compound; symmetry; theory; result; lab value
tetragonal B2AsSb; P-4m2; PBEsol on HSE06 bands with spin–orbit coupling; μ_e,∥c (300 K) 478.8 cm²/(V s); -
CuAu-ordered Ga0.5Al0.5N; -; PBEsol on HSE06 bands with spin–orbit coupling; "μ_e,∥c (300 K) 916.4 cm²/(V s); electron drift mobility at 300 K, perpendicular to the strain plane 916.4 cm²/(V s); μ_h (300 K, directional average) 62.80 cm²/(V s); hole mobility in the ab plane at 300 K 66.64 cm²/(V s); hole mobility parallel to c at T = 300 K 55.12 cm²/(V s); average μ_h in the strain plane at 300 K 66.64 cm²/(V s)"; "Ga0.5Al0.5N (alloy, P63mc): electron mobility 33.6 cm²/(V s) (film, doped, 1.4e+18 carriers per cm³, 295 K, Hall mobility, van der Pauw Hall effect); Ga0.5Al0.5N (alloy, wurtzite, P63mc): hole mobility 2.7 cm²/(V s) (film, 2.2e+17 carriers per cm³, p-type, Mg-doped, on AlN/sapphire template)"